Simulation summary

Crystal & Symmetry & Functional & Result & measured \\
\hline
pyrite-type cobalt diselenide & - & BEEF-vdW & computed band gap 0.00 eV & band gap = 0 eV (pyrite, a metal, no gap) \\
rhodium (Rh) & - & RPBE & volume 14.3 Å³/atom & volume = 13.75 Å³/atom (diffraction) \\
alpha-NiS & P63/mmc & r2SCAN & volume 14.0 Å³/atom & volume = 13.60 Å³/atom (diffraction) \\
spinel mercury indium sulfide & - & r2SCAN+D4 & lattice constant a 10.901 Å & a = 10.83 Å (spinel) \\